Calculated properties

monoclinic barium carbonate, neutral point defect Va_{C}, calculated in a cell of 40 atoms | HSE06 hybrid DFT | calculated widest DOS gap near the Fermi level E_F: 4.708 eV | calculated occupied-unoccupied gap: 4.708 eV
LaNiN (space group P42/mmc) | DFT (PBEsol) | mean density of states in a window of roughly ±0.4 eV centred on E_F: 0.573 states/eV per atom | isotropic shear modulus μ (Hill approximation): 48.05 GPa | Young's modulus (Voigt–Reuss–Hill average): 129.1 GPa | c11: 258.0 GPa | c12: 96.82 GPa | c13: 85.40 GPa
UV2O6 (space group P-31m), neutral point defect Va_{V}, calculated in a cell of 27 atoms | HISS | net spin magnetisation per cell: 7 Bohr magnetons | maximum local spin moment: 1.396 Bohr magnetons
skippenite (Bi2Se2Te) (space group R-3m), point defect Ta_{Bi}, 1 out of 14 | DD-r2SCANH | calculated widest DOS gap near the Fermi level E_F: 1.307 eV; vs experiment: undoped Bi2Se2Te (alloy, R-3m): band gap = 0.25 eV (ARPES at 10-80 K)
TaWN (space group P31m), (10-10) surface, 13.5 Å film | r2SCAN+D3(BJ)-ATM | mean density of states in a window of roughly ±0.2 eV centred on E_F: 0.524 states/eV per atom
θ-TaN (space group P-6m2), Mo substituting for Ta, 1 in 18 | PBEsol+DMFT | largest long-lived d-shell local moment in the paramagnetic state: 0.011 Bohr magnetons | largest instantaneous d-shell magnetic moment: 1.631 Bohr magnetons
PtTe5 (space group P2/m), (100) surface, 15.3 Å film | rVV10 (remark: doubtful) | mean density of states in a window of roughly ±0.2 eV centred on E_F: 0.522 states/eV per atom
MoVSe4 (space group Pmma) | BEEF-vdW | E_f: -0.62 eV/atom